First-principles data

BaYb2NiO5 (Immm), (100) surface, 3.7 Å film
functional: optPBE-vdW
remark: 4f levels left out
calculated band gap: 0.84 eV

tetragonal Sr-Zn-Bi compound Sr<sub>8</sub>ZnBi<sub>5</sub> (I-4, #82)
functional: optPBE-vdW
average DOS within approximately ±0.4 eV of the Fermi level: 0.412 states/eV per atom

CaLaCuSe2Te (Cmcm), Zn substituting for Cu, 1 in 6
functional: HSE06
calculated max. energy gap near E<sub>F</sub>: 1.522 eV
calculated HOMO-LUMO gap: 0.000 eV

orthorhombic Nb-Co-Ni-Al compound Nb<sub>4</sub>Co<sub>5</sub>NiAl<sub>2</sub> (Amm2, #38)
functional: optB88-vdW
calculated band gap: 0.00 eV

tetragonal zinc titanium nitride ZnTiN<sub>2</sub> (I-42d, #122), neutral Ti vacancy (V<sub>Ti</sub>), 40 atoms per supercell, pure elements as reference
functional: GGA-PBEsol
formation enthalpy: 11.61 eV

tetragonal Sr<sub>2</sub>OPo(001) slab (P4/nmm, #129), 9.5 Å slab
functional: GGA-PBEsol
calculated minimum direct energy gap: 2.048 eV

tetragonal CsRbH<sub>2</sub>Cl<sub>4</sub>(100) slab (I422, #97), 3.6 Å slab
functional: HSE06
CBM depth below vacuum: 1.38 eV

Cd4HgS3Se2 (Imm2)
functional: HSE06
calculated minimum direct energy gap: 1.417 eV

cubic Ti-V-W compound TiV<sub>4</sub>W (F-43m, #216), Nb substitutional on W (Nb<sub>W</sub>), site fraction 1/4
functional: BLYP
average DOS within approximately ±0.4 eV of the Fermi level: 1.371 states/eV per atom

trigonal V-Mo compound V<sub>2</sub>Mo<sub>7</sub> (P-3m1, #164), neutral Mo-on-vanadium antisite (Mo<sub>V</sub>), calculated in a cell of 36 atoms
functional: HSE06
average DOS within approximately ±0.4 eV of the Fermi level: 0.419 states/eV per atom

monoclinic scandium indium aluminum nitride ScIn<sub>2</sub>AlN<sub>4</sub> (P2/m, #10), neutral In vacancy (V<sub>In</sub>) (site 1 of 2), calculated in a cell of 32 atoms
functional: mBEEF
remark: doubtful: the moment doesn't fit the electron count, so bands are partly filled on this k-mesh
net magnetic moment of the simulation cell (spin only): 1.223 Bohr magnetons
maximum site-projected spin moment: 0.179 Bohr magnetons

monoclinic W-Mo compound WMo<sub>10</sub>(100) slab (C2/m, #12), 14.3 Å slab
functional: r2SCAN+SOC
average DOS within approximately ±0.2 eV of the Fermi level: 0.684 states/eV per atom

rhombohedral Rh-Cu compound Rh<sub>3</sub>Cu(11-20) slab (R-3m, #166), 4.0 Å slab
functional: LDA
remark: doubtful: it includes the strain energy of another functional's geometry
E<sub>surf</sub>: 2.98 J m-2

Ag3PtF7 (Cm), neutral F vacancy (site 2 of 5), 33-atom cell
functional: GGA-PBEsol
net magnetic moment of the simulation cell (spin only): 1 Bohr magnetons
maximum site-projected spin moment: 0.272 Bohr magnetons

tetragonal La-Pt-Ag-Sn compound La<sub>2</sub>Pt<sub>3</sub>AgSn<sub>4</sub> (P-4m2, #115)
functional: HISS
average DOS within approximately ±0.4 eV of the Fermi level: 0.330 states/eV per atom

rhombohedral zirconium titanium silicide ZrTi<sub>6</sub>Si<sub>4</sub> (R-3m, #166)
functional: LDA
average DOS within approximately ±0.4 eV of the Fermi level: 1.002 states/eV per atom

Ti8AlSb2 (C2/m), (110) surface, 11.8 Å film
functional: HSE06
workfunction: 3.64 eV

tetragonal nickel tantalum oxide NiTa<sub>2</sub>O<sub>6</sub> (P4<sub>2</sub>/mnm, #136), Mg substitutional on Ta (Mg<sub>Ta</sub>), site fraction 1/8
functional: r2SCAN+rVV10
remark: doubtful: the run may have ended in a false, metastable or unconverged electronic or spin state
net magnetic moment of the simulation cell (spin only): 7 Bohr magnetons
maximum site-projected spin moment: 1.997 Bohr magnetons

MgNiSn2 (Cmmm)
functional: GGA-PBEsol
V/N: 20.8 Å^3/atom

rhombohedral Cd<sub>7</sub>S<sub>4</sub>Se<sub>3</sub> (R3, #146), P substitutional on S (P<sub>S</sub>) (site 1 of 2), site fraction 1/8
functional: HSE06
calculated max. energy gap near E<sub>F</sub>: 0.200 eV
calculated HOMO-LUMO gap: 0.000 eV

trigonal Ba<sub>2</sub>SrFe<sub>2</sub>PbO<sub>9</sub> (P-3m1, #164)
functional: r²SCAN
magnetization M: 0.53 Bohr magnetons per atom

Zr3In2Al (P4/mmm), neutral H interstitial, 24-atom cell
functional: r2SCAN+SOC
average DOS within approximately ±0.4 eV of the Fermi level: 0.580 states/eV per atom

monoclinic Ag<sub>2</sub>CO<sub>3</sub>, Zr substitutional on Ag (Zr<sub>Ag</sub>), site fraction 1/12
functional: HSE06
calculated max. energy gap near E<sub>F</sub>: 0.513 eV
calculated HOMO-LUMO gap: 0.000 eV
lab value: undoped Ag2CO3 (monoclinic, P21/m): band gap 2.36 eV (powder, UV-vis diffuse reflectance)

L10 NiPt, W substitutional on Ni (W<sub>Ni</sub>), site fraction 1/16
functional: GGA-PBEsol
average DOS within approximately ±0.4 eV of the Fermi level: 1.428 states/eV per atom
spin polarization near the Fermi level: -30.96 %
net magnetic moment of the simulation cell (spin only): 12.48 Bohr magnetons
maximum site-projected spin moment: 0.670 Bohr magnetons